DFT results

DFT-r2SCAN gives MgCdBe2S4 (magnesium cadmium beryllium sulfide) [P222_1] a magnetic moment per atom of 0.00 μ_B/atom.
DFT-r2SCAN gives the (001) surface of NaHf2Ta4Bi2 [Pmmm] (remark: on (001), next to Hf and Ta) an E_FS(H2 dissociation, adjacent fragments, r²SCAN) of -1.03 eV.
r2SCANh gives Rb2CoTe3O12 [R-3m] a mean atomic volume of 13.6 Å³/atom.
DFT-r2SCAN predicts that the Ba-La-Rh compound BaLa2Rh [R3m] has a mass density of 5.36 g/cm3, an E_compound − E_competing phases of 24 meV atom⁻¹ and a cohesive energy (E_coh) of 4.27 eV atom⁻¹.
DFT-r2SCAN predicts that Ti2Fe2CoAl [P3m1] has a rigidity modulus of 140 GPa and an E-modulus of 343 GPa.
DFT-r2SCAN gives BaTb2O4 (barium terbium oxide) [Pnma] (remark: 4f moments left out) a magnetic moment per atom of 0.00 μ_B/atom.
BEEF-vdW, on RPBE's structures predicts that the (100) surface of Pt6Al3Ge2Si [P2_1] (slab: large) has a H adsorption energy (BEEF-vdW) of -0.10 eV, a CO adsorption energy (BEEF-vdW) of -0.31 eV and a ΔΔE_ads(H − CO) from DFT with BEEF-vdW of 0.22 eV.
r2SCAN+U predicts that Ca5V3O13 [P-3] has a magnetic moment per atom of 0.00 μ_B/atom.
DFT-r2SCAN gives Ca4Be3Au2N4 (calcium beryllium gold nitride) [Amm2] a magnetic moment per atom of 0.00 μ_B/atom.
r2SCAN+rVV10 predicts that HfP2S6 [R3] has a magnetic moment per atom of 0.00 μ_B/atom.
r2SCAN+rVV10 predicts that the (10-1) surface of CuIrTe4 (copper iridium telluride) [P2/m] has a γ_surf of 0.40 J m⁻².
r2SCAN+rVV10 predicts that the (01-114) surface of Ra4BaO5 (radium barium oxide) [R-3m] has an E_vac − E_VBM (semilocal DFT) of 3.15 eV and a depth of the conduction band minimum below the vacuum level in semilocal DFT of 0.37 eV.
DFT-r2SCAN gives the (001) surface of Ni12P5 [I4/m] (no spin) a γ_surf of 1.55 J m⁻².
DFT-r2SCAN gives Ac5OsS4 [C2/m] a magnetic moment per atom of 0.00 μ_B/atom.
HSEsol gives Li2Sn3Br8 (lithium tin bromide) [P-1] a calculated E_gap of 3.36 eV.
r2SCAN+rVV10 gives Te2SO7 [Pmn21] a mean atomic volume of 14.2 Å³/atom. In experiments on it, the volume is 14.33 Å³/atom (diffraction).
DFT-r2SCAN predicts that CsRb3Ba4Zr4Nb4O24 [P-43m] has a mean atomic volume of 14.2 Å³/atom.
HSEsol predicts that Ag5ZnBeAl5Te12 [C2] has a calculated E_gap of 2.03 eV.
DFT-r2SCAN gives K2SrSi2O6 [C2/m] a mean atomic volume of 16.4 Å³/atom.
DFT-r2SCAN gives Li3Mg22ZrGe13 (lithium magnesium zirconium germanide) [R3] an E_f of -0.36 eV atom⁻¹.
DFT-r2SCAN predicts that Lu6Ni16Ge7 [Fm-3m] has a magnetic moment per atom of 0.00 μ_B/atom.
DFT-r2SCAN gives Bi7Cu8GeS16 [Pm] a B_0 of 55 GPa.
DFT-r2SCAN gives Cr4GaB4 [P-4m2] an E_f of -0.32 eV atom⁻¹.
DFT-r2SCAN gives MnInN2 (manganese indium nitride) [I-42d] an E_f of -0.16 eV atom⁻¹.
r2SCAN+rVV10 predicts that the (10-11) surface of Rb3AuSe2 (rubidium gold selenide) [R-3c] has a γ_surf of 0.38 J m⁻².
DFT-HSE06 gives Cs2Li4Se2S [I4/mmm] a mean atomic volume of 24.6 Å³/atom.
DD-r2SCANH with spin-orbit coupling gives Cd3Zn7Cl16 (cadmium zinc chloride) [P-1] a calculated E_gap of 4.34 eV.
DFT-HSE06 predicts that ilmenite-type NiMnO3 has a mean atomic volume of 9.4 Å³/atom.
DFT-r2SCAN gives the Tm-Ru compound Tm3Ru [Pnma] (remark: 4f moments left out) a magnetic moment per atom of 0.00 μ_B/atom.
DFT-PBEsol predicts that Hf2Ni8ZnP (hafnium nickel zinc phosphide) [Pmmm] has a B_0 of 203 GPa.
DFT-HSE06 gives SbTeSe [C2/m] a calculated E_gap of 0.30 eV.
DFT-HSE06 gives La4O4TeS [P-3m1] a calculated minimum direct band gap of 2.09 eV, a calculated band gap including spin-orbit coupling of 1.73 eV, a mass density of 6.16 g/cm3 and an E_compound − E_competing phases of 57 meV atom⁻¹.